Simulation summary

ThIrZn [P-62m] / r²SCAN / volume per atom: 20.4 A^3/atom
SiGe [P-6m2] / revPBE / volume per atom: 22.2 A^3/atom
RhCo [P-3m1] / PBE / volume per atom: 12.8 A^3/atom
Mn2SSe [P3m1] / MACE-MPA-0 (machine-learned potential) / volume per atom: 25.0 A^3/atom
Ga4As3Bi [Pmm2], +1.5% biaxial strain in the (001) plane / r²SCAN / volume per atom: 25.2 A^3/atom
In2GaSb3 [I-4m2] / PBE / volume per atom: 34.3 A^3/atom
1T-NbSe2 / r2SCAN+rVV10 / volume per atom: 22.1 A^3/atom; vs experimental value: NbSe2 (P-6m2): volume 22.24 Å³/atom (diffraction)
trigonal Te [P3221], at 0.5 GPa / PBE+D3(BJ) / volume per atom: 31.6 A^3/atom; vs experimental value: Te (P3121) at ambient pressure: volume 33.94 Å³/atom (diffraction)